Calculated properties

Task: estimate the r2SCAN meta-GGA result for TaMo3N6 (P63/mcm).
Answer: ρ 9.07 g cm⁻³, E_compound − E_competing phases 185 meV/atom, E_coh 5.93 eV per atom and density of states at the Fermi energy 0.37 per eV per atom

Q: What does r2SCAN meta-GGA give for the (211) surface of UNi₂Zn₃ (No. 44)?
A: The surface energy is 1.4 J m-2.

Q: What does HSE06+D3 give for Ag₂CuPSe₄ (No. 82)?
A: The average volume per atom is 22 Å³ per atom.

Q: What does HSE06 hybrid DFT give for Cs₂InAlO₄ (No. 20)?
A: The magnetic moment is 0.0 μB per atom.

Task: estimate the r²SCAN+rVV10, against HSE06's band edges result for Sb_Te in LiCd₈Be₆AlTe₁₆ (No. 81).
Answer: acceptor ionisation energy (EA − EV) 0.77 eV, distance of the deepest charge transition level from the closer band edge 0.77 eV, acceptor PL peak energy 1.30 eV and defect capture barrier Eb (classical) 1.74 eV

Task: estimate the r2SCAN meta-GGA result for ScCoPtGa (No. 216).
Answer: average volume per atom 15 Å³ per atom

Task: estimate the r2SCAN meta-GGA result for Hf₂Nb₄Ge₃C₄ (No. 187).
Answer: ρ 8.99 g cm⁻³, E_compound − E_competing phases 74 meV/atom, E_coh 6.83 eV per atom and density of states at the Fermi energy 0.37 per eV per atom

Q: What does r2SCAN meta-GGA give for Zr₁₆O₇N₁₇ (No. 1)?
A: The bulk modulus is 215 GPa.

Q: What does r2SCAN meta-GGA give for RbHf₆N₇ (No. 156)?
A: The crystal elongation from the Wulff construction is 1, the Wulff area fraction of the main facet family is 73 % and the degree of sphericity of the equilibrium crystal habit is 0.59.

Q: What does r2SCAN meta-GGA give for TiFeSb (F-43m)?
A: The E_f is -0.4 eV per atom.

Task: estimate the r2SCAN meta-GGA result for PdTe2 (Pnnm).
Answer: G 17 GPa and Young's modulus E 47 GPa

Task: estimate the GGA-PBEsol result for Hf₂Zr₅B₄N₄ (No. 166).
Answer: ρ 8.56 g cm⁻³, E_compound − E_competing phases 36 meV/atom and density of states at the Fermi energy 0.26 per eV per atom

Q: What does band alignment (HSE06, as a correction to r²SCAN) give for the (100) surface of NaAgAu₂Ti₂O₆ (No. 12) (against: water)?
A: The HSE06 driving force for photocatalytic H₂ evolution at pH 7 is 0.55 eV, the VBM offset below the O₂/H₂O redox level at pH 7 (HSE06) is 0.21 eV and the limiting driving force for water splitting at pH 7 (HSE06) is 0.21 eV.

Task: estimate the r2SCAN meta-GGA result for SbO(AsO4) (P212121).
Answer: E_f -1.4 eV per atom

Task: estimate the r2SCAN meta-GGA result for the (110) surface of Pd₂GaSn₃ (No. 54).
Answer: vacuum work function 4.4 eV

Q: What does HSE06 hybrid DFT give for AlSb (F-43m)?
A: The theoretical lowest direct bandgap is 2.31 eV.
In experiments on AlSb (F-43m), the smallest direct gap is 2.3 eV.

Q: What does r2SCAN meta-GGA give for the (110) surface of Nb₃Al₂C (No. 213)?
A: The vacuum work function is 4.1 eV.

Task: estimate the r²SCAN+U, scaled to measurement result for MgBeGaF₇ (No. 198).
Answer: r2SCAN+U-derived photon energy of Mn(II) emission 2.50 eV

Q: What does r2SCAN meta-GGA give for the (100) surface of Hf₂O(AsO₄)₂ (No. 64)?
A: The ionization energy is 7.9 eV.

Q: What does GW (G0W0 from r²SCAN) give for AgIn(SO4)2 (C2/m) (start: r²SCAN)?
A: The theoretical E_gap is 5.8 eV.

Task: estimate the r2SCAN meta-GGA result for Au₃Zn₂Al (No. 164).
Answer: ρ 13.17 g cm⁻³, E_coh 3.06 eV per atom and density of states at the Fermi energy 0.216 per eV per atom

Task: estimate the the study of adsorption in HSE06+D4 (starting from r²SCAN+rVV10's structures) result for the (100) surface of YBiS₃ (No. 62) (slab: large).
Answer: E_ads(H) from HSE06+D4 0.10 eV

Task: estimate the r²SCAN+rVV10 result for AgS (R-3m).
Answer: average volume per atom 22 Å³ per atom

Task: estimate the r2SCAN meta-GGA result for β-rhenium dioxide.
Answer: ρ 11.60 g cm⁻³, E_compound − E_competing phases -76 meV/atom and E_coh 5.98 eV per atom
As measured, it has a density of 11.4 g/cm³ (orthorhombic, 298 K).